Computed values

Formula; Symmetry; Theory; Result; experiment
PdGa; P2_13; PBE0; E_form -0.83 eV atom⁻¹; formation enthalpy -143 kJ/mol (give or take 0.024, by high-temperature direct synthesis calorimetry)
C15 YFe2; -; DFT-PBE; unit-cell edge length a 7.274 Å; a = 7.355 Å (MgCu2 type)
chalcopyrite copper gallium ditelluride; I-42d; DFT-PBEsol; bulk modulus 56 GPa; bulk modulus 44 GPa (chalcopyrite)
BaMnF4; Cmc21; r2SCAN+D3; "rigidity modulus μ of the isotropic aggregate 23.4 GPa; effective isotropic Young modulus Y 61.9 GPa; polycrystalline Poisson's ratio ν 0.323; elastic stiffness coefficient c11 145 GPa; elastic stiffness coefficient c12 42.1 GPa; elastic stiffness coefficient c13 60.6 GPa"; -